Computed values

HSE06 gives CuAgCr2Ti2S8 (Imm2) (+1% uniaxial strain along [100]) a net magnetization of 0.43 μB/atom.
PBEsol gives hcp elemental silver (remark: doubtful) an E − E<sub>fcc</sub> of 0.57 meV per atom.
r2SCAN predicts that a nanosheet of cobalt dichloride has a conduction band minimum below the vacuum level of 5.40 eV.
PBE gives a sheet of SnSSe a valence band maximum below the vacuum level of 6.13 eV.
PBE predicts that TiHf<sub>2</sub>N<sub>3</sub> (P-3m1) has a density of states within about 0.2 eV of the Fermi energy of 0.349 states/eV per atom.
PBEsol predicts that lithium hexafluoromanganate(IV) (P-3m1) (under biaxial strain of +2% in the (0001) plane) has a strain perpendicular to the (0001) plane of -1.124 %.
LAK gives VWO<sub>4</sub> (I-4m2) a density of states within about 0.2 eV of the Fermi energy of 0.400 states/eV per atom, a degree of spin polarisation around E<sub>F</sub> of 85.04 % and a largest on-site spin moment of 2.103 μ_B.
PBE predicts that Sn<sub>2</sub>Cu<sub>2</sub>AgNi<sub>3</sub> (Pmm2) (under biaxial strain of +3.6% in the (001) plane) has a mean atomic volume of 14.9 Å³/atom.
PBE gives CuAu-ordered AlGaAs<sub>2</sub> (under biaxial strain of -2% in the (001) plane) (remark: doubtful) a static dielectric constant of 13.8.
PBE predicts that VZnCoGe<sub>2</sub> (Pmma) has a ΔE<sub>f</sub> of -0.10 eV atom⁻¹.
PET-OMat-S (machine-learned potential) predicts that V<sub>2</sub>NbTaN<sub>4</sub> (Pmm2) (under biaxial strain of +2% in the (001) plane) has a mean atomic volume of 10.2 Å³/atom.
PET-OMAD-S (machine-learned potential) predicts that Ta<sub>2</sub>Nb<sub>4</sub>C<sub>3</sub> (C2/m) has a ΔE<sub>f</sub> of -0.58 eV atom⁻¹.
PBE gives CdZnSe2 (P3m1) a mean atomic volume of 26.5 Å³/atom.
PBEsol predicts that hafnium zirconate (Cmmm) (under biaxial strain of -3% in the (001) plane) has a ⟨ε<sub>∞</sub>⟩ of 4.994 and a n<sub>∞</sub> (orientational average) of 2.235.
Experimentally, ZrSiS (P4/nmm) has a highest zone-centre phonon of 347 cm⁻¹ (tetragonal PbFCl-type, single crystal, 300 K, Raman spectroscopy). r2SCAN gives zirconium silicon sulfide (P4/nmm) (remark: without LO-TO splitting) a highest Γ-point phonon frequency of 339 cm^-1.
GFN1-xTB (tight binding) predicts that GeSi<sub>7</sub> (R3m) (under biaxial strain of -0.8% in the (0001) plane) (remark: doubtful: the gap is so narrow that the bands may be inverted) has an electron effective mass of 0.30 m₀.